Calculated properties

formula	symmetry	case	measured	method	remark	result
Y3InO	P6_3/mmc, No. 194	neutral In-site vacancy (VIn), 30-atom supercell	-	LDA	-	density of states N(E) averaged over approximately EF ± 0.4 eV 0.988 states/eV per atom
CaZrIr4Si4	P4/mmm, No. 123	-	-	vdW-DF-cx	-	density of states N(E) averaged over approximately EF ± 0.4 eV 0.310 states/eV per atom
Pd5S2	P-1, No. 2	neutral S-site vacancy (VS), 28-atom supercell	-	MS-B86bl	-	density of states N(E) averaged over approximately EF ± 0.4 eV 0.601 states/eV per atom
SrCa2Zn2	I4/mmm, No. 139	-	-	LDA	-	density of states N(E) averaged over approximately EF ± 0.4 eV 0.990 states/eV per atom
Nb3Mo4	R-3	Ta substituting for Nb, 16.7% Ta	-	SCAN+rVV10	-	density of states N(E) averaged over approximately EF ± 0.4 eV 0.588 states/eV per atom
Zn3Ga5	R-3m, No. 166	-	-	r2SCAN+D3(BJ)	doubtful	density of states N(E) averaged over approximately EF ± 0.4 eV 0.310 states/eV per atom
IrIn2	Fm-3m	-	-	LDA	-	density of states N(E) averaged over approximately EF ± 0.4 eV 0.469 states/eV per atom; shear modulus (VRH average) 33.20 GPa; Young's modulus E in the Hill approximation 91.89 GPa; C11 174.9 GPa; C12 110.4 GPa; C44 33.83 GPa
ordered BaIrAl0.5In3.5	P2/m, No. 10	-	-	HSE06	-	density of states N(E) averaged over approximately EF ± 0.4 eV 0.270 states/eV per atom; mixing energy relative to BaIrIn4 and BaIrAl4 in the Pmma structure -36.04 meV/atom
Sr3Ni4Ge4	I-43m	-	-	PBEsol	-	density of states N(E) averaged over approximately EF ± 0.4 eV 0.608 states/eV per atom
A15 Mo3Si	Pm-3n, No. 223	Zn substitutional on Mo (ZnMo), substitution level 1/24	-	HSE06	-	density of states N(E) averaged over approximately EF ± 0.4 eV 0.387 states/eV per atom
Ti8C3N2	C2/m, No. 12	-	-	PBEsol	-	density of states N(E) averaged over approximately EF ± 0.4 eV 0.464 states/eV per atom; shear modulus (VRH average) 119.0 GPa; Young's modulus E in the Hill approximation 293.6 GPa; Poisson's ratio (Voigt–Reuss–Hill average) 0.233; longitudinal acoustic velocity (polycrystalline average) 8.399 km s⁻¹; S-wave velocity of the polycrystalline material 4.953 km s⁻¹
W2FeB2	P4/mbm, No. 127	Se substitutional on B (SeB), substitution level 1/12	-	HSE06	-	density of states N(E) averaged over approximately EF ± 0.4 eV 0.360 states/eV per atom; spin polarization near the Fermi level 6.03 %; total spin moment per cell 16.72 Bohr magnetons; largest local magnetic moment (spin contribution) 2.688 Bohr magnetons
ScTiRu6B	F-43m, No. 216	-	-	PBEsol	-	density of states N(E) averaged over approximately EF ± 0.4 eV 1.192 states/eV per atom; mixing energy relative to Sc2Ru6B and Ti2Ru6B in the Fm-3m structure 8.291 meV/atom
RuIn2	P4/mmm, No. 123	neutral antisite In on the Ru sublattice (InRu), 24-atom supercell	-	HSE06	-	density of states N(E) averaged over approximately EF ± 0.4 eV 0.326 states/eV per atom
TiCoNiZn	F-43m, No. 216	-	-	LDA	-	density of states N(E) averaged over approximately EF ± 0.4 eV 0.763 states/eV per atom
Pt3Ge2	Cmcm, No. 63	-	-	TM	-	density of states N(E) averaged over approximately EF ± 0.4 eV 0.389 states/eV per atom
Zr5Pb3	P6_3/mcm, No. 193	Mg substitutional on Pb (MgPb), substitution level 1/12	-	TM	-	density of states N(E) averaged over approximately EF ± 0.4 eV 0.720 states/eV per atom
PdNiAgIn2	P3m1	Au substituting for Pd (next to 6 Ag, 2 In and 3 Ni), 1 in 6	-	WC	-	density of states N(E) averaged over approximately EF ± 0.4 eV 0.496 states/eV per atom
CoNiCu2	P3m1, No. 156	Ga substitutional on Ni (GaNi) (next to 3 Co, 3 Cu and 6 Ni), with 12.5% gallium	-	HSE06	doubtful: the cell isn't fully relaxed	density of states N(E) averaged over approximately EF ± 0.4 eV 0.274 states/eV per atom; spin polarization near the Fermi level -11.92 %; total spin moment per cell 21.18 Bohr magnetons; largest local magnetic moment (spin contribution) 2.171 Bohr magnetons
Ru3GeSi2	P4/mmm	neutral Ru vacancy (14-fold site), 24-atom cell	-	optB86b-vdW	-	density of states N(E) averaged over approximately EF ± 0.4 eV 0.284 states/eV per atom
Ruddlesden-Popper Sr3Fe2O7	-	-	ordered moment = 3.58 μB (for Fe, give or take 0.11, the in-plane moment of an elliptical helix, smaller along c, at 10 K, by neutron diffraction, on a single crystal)	r2SCAN+rVV10	-	density of states N(E) averaged over approximately EF ± 0.4 eV 0.136 states/eV per atom; spin polarization near the Fermi level 48.79 %; largest local magnetic moment (spin contribution) 3.313 Bohr magnetons
Hf10Ga6C	P-31m, No. 162	-	-	r2SCAN	-	density of states N(E) averaged over approximately EF ± 0.4 eV 0.608 states/eV per atom
Co5Cu3	Fmm2, No. 42	neutral Co-site vacancy (VCo) (next to 7 Co and 5 Cu), 32-atom supercell	-	PBEsol	-	density of states N(E) averaged over approximately EF ± 0.4 eV 1.041 states/eV per atom; spin polarization near the Fermi level -65.61 %; total spin moment per cell 30.61 Bohr magnetons; largest local magnetic moment (spin contribution) 1.683 Bohr magnetons
NbAuAl	I4mm, No. 107	neutral Nb-site vacancy (VNb), 27-atom supercell	-	r2SCAN	-	density of states N(E) averaged over approximately EF ± 0.4 eV 0.420 states/eV per atom
ScCuIn	P31m, No. 157	neutral antisite In on the Sc sublattice (InSc), 27-atom supercell	-	r2SCAN+SOC	-	density of states N(E) averaged over approximately EF ± 0.4 eV 0.411 states/eV per atom
CuAl2-type AgIn2	-	-	-	rMS-RPBEl	-	density of states N(E) averaged over approximately EF ± 0.4 eV 0.377 states/eV per atom
Na3HgF6	R3, No. 146	neutral Na-site vacancy (VNa) (site 2 of 3), 30-atom supercell	-	HSE06	doubtful: the average over energy may be far from the value at the Fermi level itself, and can even change the other way	density of states N(E) averaged over approximately EF ± 0.4 eV 0.557 states/eV per atom
ordered TiMoS0.5Se3.5	P3m1, No. 156	-	-	HSE06+D3(BJ)	-	density of states N(E) averaged over approximately EF ± 0.4 eV 0.121 states/eV per atom
YB6	Pm-3m, No. 221	Te substitutional on B (TeB), substitution level 1/24	-	HISS+SOC	-	density of states N(E) averaged over approximately EF ± 0.4 eV 0.115 states/eV per atom
Ta2MoSi2C5	P3m1, No. 156	neutral Si-site vacancy (VSi) (site 2 of 2), 40-atom supercell	-	r2SCAN	-	density of states N(E) averaged over approximately EF ± 0.4 eV 0.403 states/eV per atom
CoNiZnGe	F-43m, No. 216	neutral antisite Ge on the Ni sublattice (GeNi), 32-atom supercell	-	PBEsol	-	density of states N(E) averaged over approximately EF ± 0.4 eV 0.676 states/eV per atom; total spin moment per cell 0.000 Bohr magnetons; largest local magnetic moment (spin contribution) 0.000 Bohr magnetons
CuHfP2	P4/nmm	-	-	r2SCAN	-	density of states N(E) averaged over approximately EF ± 0.4 eV 0.255 states/eV per atom